When Ca6InO8 [Fm-3m] is calculated with r2SCAN+rVV10, the average volume per atom is 14.3 Å³/atom.
We ran r2SCANh on MgZnSi$_{2}$P$_{4}$ [I$\bar{4}$] and found that its average volume per atom is 19.9 Å³/atom.
We ran r²SCAN on LaMnSi [P4/nmm] and found that its average volume per atom is 22.2 Å³/atom.
When Mn$_{3}$GaVSe$_{8}$ [R3m] is calculated with r²SCAN, the average volume per atom is 22.3 Å³/atom.
When Mg$_{2}$IrIn [P6$_{3}$/mmc] is calculated with r²SCAN, the average volume per atom is 19.2 Å³/atom.
When BaNi$_{2}$Cu$_{3}$ [P6/mmm] is calculated with r²SCAN, the average volume per atom is 15.6 Å³/atom.
We ran HSEsol on Ga$_{2}$GeS [I$\bar{4}$2d] and found that its average volume per atom is 21.6 Å³/atom.
We ran HSE06+D3 on ThOTe [P4/nmm] and found that its average volume per atom is 20.6 Å³/atom. As measured, it has a volume of 21.47 Å³/atom (diffraction).
When BaSbTe$_{3}$ [P2$_{1}$2$_{1}$2$_{1}$] is calculated with HSE06, the average volume per atom is 36.7 Å³/atom. Experiment gives it a volume of 35.51 Å³/atom (diffraction).
When TiIrGe [Pnma] is calculated with r²SCAN, the average volume per atom is 15.2 Å³/atom.
When TiS [P63/mmc] is calculated with PBEsol, the average volume per atom is 14.3 Å³/atom. In the lab, it shows a volume of 15.18 Å³/atom (diffraction).
We ran r²SCAN on Cu3TaTe2Se2 [Cmm2] and found that its average volume per atom is 24.6 Å³/atom.